First-principles data

Formula, Space group, Case, Functional, Remark, Result, measured
monoclinic AlLu2O6Sc, No. 12, -, PBEsol, -, frequency of the lowest Γ-point optical mode (negative values denote imaginary frequencies) -69.47 cm⁻¹; average ε_∞ 4.531; polarization-averaged long-wavelength refractive index 2.129, -
rhombohedral Br2CaZn, No. 166, -, LDA, doubtful: it relaxed to a cell whose proportions differ from the given one's by over 8%, frequency of the lowest Γ-point optical mode (negative values denote imaginary frequencies) 23.70 cm⁻¹, -
tetragonal BMg3N3, No. 123, -2.4% [001] uniaxial strain, PBEsol, -, frequency of the lowest Γ-point optical mode (negative values denote imaginary frequencies) 144.2 cm⁻¹, -
tetragonal GeTaY, No. 129, -, HSE06, -, elastic stiffness constant C33 202.8 GPa; elastic stiffness constant C44 70.89 GPa; VRH Poisson's ratio 0.294, -
orthorhombic AlAs2Ga3Sb2, No. 38, -, r2SCANh, -, calculated electronic band gap 0.84 eV, -
monoclinic Br2CaPbTe, No. 10, -, LDA (VWN), -, CBM effective mass 0.32 mₑ, -
cubic CoFe2Sn, No. 216, -, RPA@PBEsol, doubtful: it includes the strain energy of another functional's geometry, E_form -0.05 eV atom⁻¹, -
monoclinic I2InRb, No. 15, -, PET-OMat-S (machine-learned potential), -, E_form -1.09 eV atom⁻¹, -
rhombohedral GeOV2, No. 160, -, PBEsol, without LO-TO splitting, maximum zone-center phonon frequency (no LO-TO splitting) 497 cm⁻¹, -
TiSnPtS6, R3, at 2 GPa, r2SCAN+D3(BJ), -, ΔV/V_0 -5.330 %, -
monoclinic BrClP2Sr4, No. 10, -, PET-OMAD-S+D3(BJ) (machine-learned potential), -, E_form -1.76 eV atom⁻¹, -
hexagonal Si2Sr, No. 186, -, HSE06, -, calculated electronic band gap 0.00 eV, "Si2Sr (P4332): band gap = 0.04 eV (polycrystal, electrical transport)"
Zn2SeTe, P3m1, at 0.5 GPa, PBEsol, without LO-TO splitting, maximum zone-center phonon frequency (no LO-TO splitting) 233 cm⁻¹, -
hexagonal InO2Ti4Zn, No. 187, -, r2SCAN, -, frequency of the lowest Γ-point optical mode (negative values denote imaginary frequencies) 73.11 cm⁻¹, -
tetragonal AgO4VZn, No. 82, -, HISS, doubtful, CBM effective mass 1.47 mₑ, -
tetragonal F4La2SrTe2, No. 139, cell parameters taken from SrLa2Se2F4, r2SCAN, -, nearest-neighbor distance averaged over all atoms 2.630 Å; average distance from the Te site to its 13 nearest neighbors 3.370 Å, -
rhombohedral HgTe4Zn3, No. 160, -, r2SCAN+rVV10, -, average volume per atom 29.7 Å^3/atom, -
tetragonal CoSiTi, No. 129, at a pressure of 10 GPa, HSE06, without LO-TO splitting, maximum zone-center phonon frequency (no LO-TO splitting) 470 cm⁻¹, -
tetragonal AsGeNb, No. 129, -, PBEsol, -, electron-phonon resistivity at 300 K 55.1 μΩ·cm, -
BaCaIn2Al2Te8, P422, "-3% biaxial strain in the (001) plane, other dimensions held", r2SCAN, -, frequency of the lowest Γ-point optical mode (negative values denote imaginary frequencies) 41.57 cm⁻¹; average ε_∞ 7.789; polarization-averaged long-wavelength refractive index 2.791, -
tetragonal MoZr7, No. 123, -, r2SCAN, -, average volume per atom 21.8 Å^3/atom, -
orthorhombic CMoV, No. 65, -, r2SCAN-L, -, density of states within about 0.2 eV of the Fermi energy 0.746 states/eV per atom, -
trigonal Pt2S2Te4Zr, No. 156, -, BEEF-vdW, -, average volume per atom 26.2 Å^3/atom, -
monoclinic LaSe6Tl3Y2, No. 12, -, PBEsol, -, average volume per atom 28.8 Å^3/atom, -